DFT results

| Formula | Space group | System | Theory | Remark | m$_e$* [m_0] | experimental value |
|---|---|---|---|---|---|---|
| rhombohedral SiCl$_3$ | No. 148 | under +2.25% shear between [1$\bar{1}$00] and [11$\bar{2}$0] | rev-vdW-DF2 | doubtful | 1.47 | - |
| triclinic Pb$_5$GeO$_8$ | No. 2 | biaxial ε$_∥$ = -1%, (001) plane | vdW-DF-cx | doubtful | 1.30 | - |
| orthorhombic Li$_8$SnPbO$_8$ | No. 38 | - | DFT-HSE06 | - | 0.58 | - |
| tetragonal hafnium oxide | No. 137 | uniaxially strained by +0.8% along [110] | AK13 | - | 0.91 | - |
| rock-salt RbF | Fm-3m | - | LDA (VWN) | - | 0.46 | - |
| orthorhombic MgCdZn$_2$O$_4$ | No. 65 | - | DFT-r2SCAN | - | 0.22 | - |
| 1T-hafnium diselenide | No. 164 | - | HSE06+D3 | - | 0.46 | - |
| PbZn3SSe3 | Pmm2 | - | DFT-PBEsol | - | 0.29 | - |
| ZnTe | F-43m | +2.4% shear strain between [110] and [001] | MS-B86bl | - | 0.09 | unstrained ZnTe (F-43m): electron mass = 0.13 m_e |
| tetragonal BaSrZr$_2$O$_6$ | No. 123 | - | MS2 | - | 0.50 | - |
| triclinic CdAuF$_5$ | No. 2 | biaxial ε$_∥$ = -1.5%, (001) plane | DFT-PBEsol | - | 3.41 | - |
| GeBi2Te4 | R-3m | +2% biaxial strain in the (10-10) plane, other dimensions held | vdW-DF-C09 | - | 0.10 | - |
| monoclinic indium monoselenide | No. 12 | (100) plane strained biaxially by -1.5%, remaining dimensions unchanged | HSE06+D3 | - | 0.23 | unstrained InSe (phase not stated): electron mass = 0.143 m_e |
| triclinic C$_5$H$_3$ClN$_2$O$_2$ | No. 1 | under an applied pressure of 4 GPa | r2SCAN+D3(BJ)-ATM+SOC | - | 1.62 | - |
| orthorhombic KLaTi$_2$O$_6$ | No. 38 | - | mBJ | - | 0.88 | - |
| monoclinic C$_6$H$_8$N$_2$O$_2$ | No. 14 | (001) plane strained biaxially by +2.4%, remaining dimensions unchanged | rVV10 | doubtful: the cell may not be fully relaxed | 2.46 | - |